Simulation summary

With rev-vdW-DF2, we obtain for SnS [#11] (+1% isotropic strain within the (001) plane) an atomic volume of 25 Å³/atom. Experimentally, unstrained SnS (Pnma) has a volume of 24.54 Å³/atom (diffraction).

With PBEsol, we obtain for GeBi2Se4 [#166] (-0.8% isotropic strain within the (0001) plane) an atomic volume of 24 Å³/atom.

Calculations on KNaMgCdBi2 [Pmm2] with r2SCAN yield an atomic volume of 32 Å³/atom.

With r2SCAN, we obtain for Hf2CrMoN2 [#38] an atomic volume of 13 Å³/atom.

Calculations on CrRuIrGa [R3m] (-2% uniaxial strain along [1-100]) with PET-OMat-S (machine-learned potential) yield an atomic volume of 14 Å³/atom.

Calculations on Ti2Nb2RuAl7 [Imm2] with PBEsol yield an atomic volume of 15 Å³/atom.

With rVV10, we obtain for C13H10N4S5 [#5] an atomic volume of 12 Å³/atom.

Calculations on C7H8N4Te [P21] with r2SCAN+D3(BJ) yield an atomic volume of 11 Å³/atom.

With PET-OMAD-S (machine-learned potential), we obtain for ordered Li0.5Na0.5PbCl3 [#146] (ordered, space group R3, 25% unlike pairs) an atomic volume of 27 Å³/atom.

With PBEsol, we obtain for W3Sn [Pm-3n] an atomic volume of 17 Å³/atom.

With PBEsol, we obtain for ScIn3S6 [#148] an atomic volume of 22 Å³/atom.

With PBEsol, we obtain for CoIrF6 [#143] an atomic volume of 12 Å³/atom.

Calculations on Ba3MnBi2O9 [#164] with CHGNet 0.3.0 (machine-learned potential) yield an atomic volume of 16 Å³/atom.

Calculations on Cu2ZnGeS4 [#40] (-1.5% isotropic strain within the (100) plane) with PET-OMat-S (machine-learned potential) yield an atomic volume of 19 Å³/atom.

With PBEsol, we obtain for Ir8Ag [#139] an atomic volume of 15 Å³/atom.

Calculations on Sr4In5La [P4/mmm] with SOGGA yield an atomic volume of 31 Å³/atom.